| Compound | Space group | Case | Method | Remark | Result | expt. |
|---|---|---|---|---|---|---|
| Ta3BiS6 | #182 | - | DFT-r2SCAN | - | volume 20.8 Å³/atom | - |
| stannite ZnCu2SiTe4 | - | temperature: 600, bands: hse06, carriers: holes, doping: 19 | strained cells' stresses (r²SCAN) | - | longitudinal modulus, as AMSET was given it 94 GPa | - |
| Mn3Sr4O10 | #64 | - | r²SCAN+U | - | bulk modulus 116 GPa | - |
| Zn3Be2Te5 | C2 | - | DFT-HSE06 | - | calculated band gap 2.79 eV | Zn3Be2Te5 (alloy, F-43m): smallest direct gap = 2.97 eV (film, doped, 295 K, optical absorption edge) |
| tin selenide (SnSe) | #194 | - | r²SCAN+rVV10 | - | shear modulus 22 GPa; Young's modulus 57 GPa | SnSe (Pnma): shear modulus = 9.7 GPa (ultrasonic pulse echo); SnSe (α, Pnma): Young's modulus = 39 GPa |
| rock-salt zirconium nitride | - | spin-orbit: if heavy | DFT-r2SCAN | - | phonon-limited resistivity at 300 K along the best direction in r2SCAN, with any correction for spin-orbit coupling 14.20 μΩ cm; ratio of the highest to the lowest resistivity by direction in r2SCAN, with any correction for spin-orbit coupling 1.00; phonon-limited resistivity at 77 K by Ziman's formula in r2SCAN, with any correction for spin-orbit coupling 1.37 μΩ cm; rise of the phonon-limited resistivity with temperature at 300 K in r2SCAN, with any correction for spin-orbit coupling 0.421 % per K; Drude lifetime of the electrons at 300 K in r2SCAN, with any correction for spin-orbit coupling 4.4 fs; plasma energy in r2SCAN, with any correction for spin-orbit coupling 8.90 eV | - |
| LaThGe2MoN7 | Cmm2 | (221) surface | DFT-r2SCAN | may be polar | surface energy 1.29 J/m2 | - |
| GaNi2O4 | #227 | - | DFT-r2SCAN | - | volume 9.8 Å³/atom | - |
| L12 Fe3Ge | - | (211) surface plane | DFT-r2SCAN | - | surface energy 1.99 J/m2 | - |
| MoSI | F-43m | temperature: 900, bands: hse06, carriers: electrons, doping: 19 | r²SCAN's bands fitted to HSE06's (with spin-orbit coupling) | - | band gap of the bands used, in HSE06 with spin-orbit coupling 1.65 eV | - |
| Sn3Ba5 | #140 | - | DFT-r2SCAN | - | bulk modulus 23 GPa | - |
| VPbO3 | #99 | temperature: 300 | Boltzmann equation in PET-OMat, on a structure that the potential relaxed and DFT didn't | - | share of the lattice thermal conductivity that is tunnelling between modes at 300 K by the Boltzmann equation in a learned potential 3.43 %; share of the heat-carrying phonons' scattering that is by four-phonon collisions at 300 K by the Boltzmann equation in a learned potential 12.9 %; free path beyond which half of the heat is carried at 300 K by the Boltzmann equation in a learned potential 40.2 nm; lattice thermal conductivity along a at 300 K by the Boltzmann equation in a learned potential 7.07 W/(m K); lattice thermal conductivity along b at 300 K by the Boltzmann equation in a learned potential 7.07 W/(m K); lattice thermal conductivity along c at 300 K by the Boltzmann equation in a learned potential 3.83 W/(m K) | - |
| yttrium oxide (Y2O3) | #148 | (0001) surface plane | DFT-r2SCAN | - | surface energy 1.37 J/m2 | Y2O3 (cubic, Ia-3): mean surface energy = 1.66 J/m² (surface enthalpy) |
| Ba3SrCa3 | R3 | - | DFT-r2SCAN | - | density 2.69 g/cm³; energy above competing phases 33 meV/atom; cohesive energy 2.00 eV/atom; states at Fermi level 0.90 per eV per atom | - |
| TaHfN | #129 | - | DFT-r2SCAN | - | net magnetic moment 0.00 μB/atom | - |
| BiMg23La6 | #225 | - | r²SCAN, quasi-harmonic to first order | - | mean linear thermal expansion at 300 K by r2SCAN 16.5 10⁻⁶/K; mean linear thermal expansion from 300 to 1000 K by r2SCAN 17.3 10⁻⁶/K; mean Grüneisen parameter at 300 K by r2SCAN 1.28; thermal pressure coefficient at 300 K by r2SCAN 1.90 MPa/K | - |